First-principles data

[hybrid DFT (HSE06)] TiGeSi (space group P4/mmm), lattice parameters set to WGeSi values: mean density of states in a window of roughly ±0.2 eV centred on E_F = 0.636 states/eV per atom
[hybrid DFT (HSE06)] Ga2Al2S2TeSe3 (space group P1): calculated band gap E_g = 2.95 eV
[DFT (LDA)] GaPdAg (space group P-6m2), lattice parameters set to MgPdGa values: mean density of states in a window of roughly ±0.2 eV centred on E_F = 0.353 states/eV per atom, mean magnitude of the group velocity on the Fermi surface = 8.827 10⁵ m/s
[DFT-PBEsol] Rh3MgIn2 (space group P-3m1): mean density of states in a window of roughly ±0.4 eV centred on E_F = 0.269 states/eV per atom, G_Hill = 78.77 GPa, aggregate Young's modulus Y (VRH) = 203.6 GPa, highest zone-center phonon frequency of the computed cell = 281.6 cm-1, mixing enthalpy with respect to Pm-3m RhIn and Pm-3m RhMg = -104.6 meV per atom, polycrystalline Poisson's ratio ν (Hill average) = 0.292
[MACE-MPA-0 (machine-learned potential)] Mn2CuGe (space group P4/mmm): cell volume per atom = 12.9 Å^3/atom
[hybrid DFT (HSE06)] La3NOS2 (space group C2/m), +2.25% [100]/[010] shear strain: calculated smallest valence-to-conduction band gap at the same k-point = 2.929 eV
[PET-OMat-S (machine-learned potential)] Ag3TeSe3Br (space group R3m): cell volume per atom = 29.6 Å^3/atom
[DFT-PBEsol] SnZrO4 (space group I-4m2) (remark: without LO-TO splitting): highest phonon wavenumber at q = 0 (without LO–TO splitting) = 692 cm-1
[DFT-PBEsol] Sc4Ni3Mg (space group Im-3m): cell volume per atom = 16.6 Å^3/atom
[DFT-PBEsol] tin(IV) selenide (space group I-42d) (remark: doubtful: it relaxed to a cell whose proportions differ from the given one's by over 8%): static k value = 15.6; vs experiment: SnSe2 (P-3m1): static permittivity = 10 (along c, infrared reflectivity)
[DFT (r2SCAN)] Pt2PdGa (space group P4/mmm): phonon-limited basal-plane resistivity at room temperature = 4.545 μΩ-cm, phonon-limited electrical resistivity ρ_c at room temperature = 6.969 μΩ-cm, total EPC strength λ = 0.196, electron mean free path (EMFP) at room temperature = 17.88 nm
[hybrid DFT (HSE06)] Ga2ZnGeN4 (space group I-42m), under biaxial strain of +4.5% in the (001) plane, other dimensions fixed: calculated smallest valence-to-conduction band gap at the same k-point = 2.272 eV; vs experiment: unstrained Ga2ZnGeN4 (alloy, P63mc): band gap = 3.02 eV